Simulation summary

With SevenNet-l3i5 (machine-learned potential), we obtain for ReW (space group Cmmm) (+2% biaxial strain in the (100) plane) an energy difference ΔE with respect to the unstrained lattice of 7.919 meV/atom and a ⟨σ∥⟩ (tension positive) of 4.119 GPa.

With AM05, we obtain for HfZrTi2O8 (space group Cmm2) (-1% uniaxial strain along [100]) (remark: doubtful: the result may have an error that comes from the set-up or the analysis) a CBM effective mass of 1.95 mₑ.

Calculations on AlTa3C2 MAX phase with vdW-DF-cx yield an electronic density of states near the Fermi level (within about 0.4 eV) of 0.193 states/eV per atom.

Calculations on ZnPdFe2 (space group P4/mmm) with r2SCAN (remark: not the ground state) yield a net magnetic moment μ of 0.00 μB per atom.

With optB88-vdW, we obtain for Al2NP (space group P3m1) (-1.5% biaxial strain in the (0001) plane) an average volume per atom of 14.9 Å3/atom.

With PBEsol, we obtain for δ′-Al3Li an electronic density of states near the Fermi level (within about 0.2 eV) of 0.318 states/eV per atom and a ⟨vF⟩ of 11.95 10⁵ m/s.

Calculations on SnFCl (space group P4/nmm) with vdW-DF2 yield a minimum optical phonon frequency ω_min at the Γ point (imaginary modes negative) of 32.03 cm^-1.

Calculations on In8CdFe (space group C222) with PBEsol yield a net magnetic moment μ of 0.17 μB per atom.

Calculations on ZnCdS2 (space group P3m1) (-1.2% uniaxial strain along [0001]) with PET-OMat-S (machine-learned potential) yield an energy difference ΔE with respect to the unstrained lattice of 0.948 meV/atom and a σ_uniaxial (tensile > 0) of -1.077 GPa.

With PET-OMAD-S (machine-learned potential), we obtain for a freestanding sheet of VHf3Se8 (-1.6% biaxial strain in its plane) an energy difference ΔE with respect to the unstrained lattice of 4.307 meV/atom and a mean in-plane 2D stress (positive = tensile) of -1.180 N/m.

With r2SCAN, we obtain for trigonal tellurium (-1% biaxial strain in the (0001) plane) a computed band gap of 0.42 eV. Experiment gives unstrained Te (P3121) a band gap of 0.33 eV.

Calculations on Cr5Y3GeO14 (space group P3) with PBE+U yield a net magnetic moment μ of 0.65 μB per atom.

Calculations on Al6As5Sb (space group P3m1) (+0.5% biaxial strain in the (0001) plane) with PBE yield a computed band gap of 0.64 eV.

With PBEsol, we obtain for CdMnSeTe (space group Cm) (-0.75% uniaxial strain along [100]) a net magnetic moment μ of 0.00 μB per atom.

With AM05, we obtain for AlCdTi4C2 (space group P-6m2) (+1.6% biaxial strain in the (10-10) plane, other dimensions held) an electronic density of states near the Fermi level (within about 0.2 eV) of 0.520 states/eV per atom.

With PBE+U, we obtain for HgMnO2 (space group P63/mmc) a formation energy per atom of -1.37 eV atom⁻¹.

With PBE, we obtain for VMnCoAl (space group F-43m) (on the lattice of NbMnCoAl) (remark: without LO-TO splitting) a highest Γ-point phonon frequency of 308 cm^-1.

Calculations on MnP2FeO6 (space group R3) (-1.5% biaxial strain in the (0001) plane, other dimensions held) with PBE yield a maximum local spin moment of 3.890 μ_B, an energy difference ΔE with respect to the unstrained lattice of 2.059 meV/atom and a ⟨σ∥⟩ (tension positive) of -1.441 GPa.

With PBEsol, we obtain for Pd4GeSi (space group P-6m2) a formation energy per atom of -0.50 eV atom⁻¹.

Calculations on CsCl-type MnNi with MACE-MPA-0 (machine-learned potential) yield an incompressibility of 159 GPa.

With PBE+U, we obtain for Mn2GeO5 (space group Cmc21) a net magnetic moment μ of 1.00 μB per atom.

With PET-MAD-S 1.6 (machine-learned potential), we obtain for Ag2HN (space group R3m) a minimum optical phonon frequency ω_min at the Γ point (imaginary modes negative) of -319.7 cm^-1.

Calculations on InGa3Al2As6 (space group P3m1) with TPSS yield a computed smallest direct gap of 0.342 eV.

With GW (G0W0@LDA), we obtain for wurtzite boron monophosphide (space group P63mc) a computed smallest direct gap of 3.626 eV. Measurements on BP (F-43m) find a smallest direct gap of 4.25 eV (film, photo- and electroreflectance).